Simulation summary

formula, symmetry, system, theory, vacuum work function [eV], measured
CaNiAl₄Si₂, "P-3m1, #164", "(0001) facet, spin polarisation off", r2SCAN, 2.3, -
Y2Tc, I4/mcm, (100) surface, PBE, 2.4, -
SrPd₃S₄, "Pm-3n, #223", (211) facet, r²SCAN+rVV10, 5.2, -
AcPtSi, "P6₃/mmc, #194", (10-12) facet, r2SCAN, 3.4, -
A15 Mo3Al, Pm-3n, (211) surface, PBE, 4.2, -
Pd, -, (111) facet, PBE, 5.2, "work function 5.68 eV (single crystal, (111) face, photoelectron threshold yield in ultrahigh vacuum)"
DyMnSi, "Pnma, #62", "(101) facet, spin polarisation off", r2SCAN, 2.8, -
BaInSiH, R-3m, (0001) surface, r²SCAN+rVV10, 2.8, -
Sr₂ThC₆, "P-1, #2", (1-12) facet, r²SCAN+rVV10, 2.2, -
NiPtSi, Pnma, "(110) surface, no spin", r2SCAN, 5.0, -
BaAuSb, P63/mmc, (0001) surface, r²SCAN+rVV10, 1.4, -
LaPdGe₂, "Cmcm, #63", (001) facet, r2SCAN, 3.8, -
HfPt₃, "P6₃/mmc, #194", (10-12) facet, r2SCAN, 4.7, -
PbCe₂N₂, "I4/mmm, #139", (103) facet, r2SCAN, 3.4, -
LaAu2, Imma, (121) surface, r²SCAN+rVV10, 3.3, -
B2 MgAu, Pm-3m, (211) surface, r2SCAN, 4.0, -
CuRhSnS4, Imma, (101) surface, r2SCAN, 5.2, -
KNiIn₄, "Cmcm, #63", "(110) facet, spin polarisation off", r2SCAN, 3.2, -
breithauptite (NiSb), -, "(10-10) facet, spin polarisation off", PBE, 4.5, -
La₃Tl₅, "Cmcm, #63", (111) facet, PBE, 3.2, -
Sr2Ir2Al, C2/c, (110) surface, PBE, 2.4, -
cubic antiperovskite La₃AlN, -, (110) facet, r²SCAN+rVV10, 2.3, -
Ca2PdPt, Fm-3m, (110) surface, PBE, 3.2, -
MgPt2, I4/mcm, (101) surface, PBE, 4.4, -
Au5Sn, P-62m, (10-10) surface, r2SCAN, 4.8, -
LiBaNiGe, "P2₁/m, #11", "(001) facet, spin polarisation off", PBE, 1.9, -
LiMgPdSb, "F-43m, #216", (110) facet, r²SCAN+rVV10, 2.7, -
NiB, "Cmcm, #63", "(130) facet, spin polarisation off", r2SCAN, 5.3, -
LiBaCoGe, P21/m, "(001) surface, no spin", PBE, 1.8, -
OsSb2, Pnnm, (010) surface, r²SCAN+rVV10, 4.9, -
CaAuSb, "P6₃/mmc, #194", (10-12) facet, PBE, 3.7, -
YBe₂, "P6/mmm, #191", (10-11) facet, r2SCAN, 2.9, -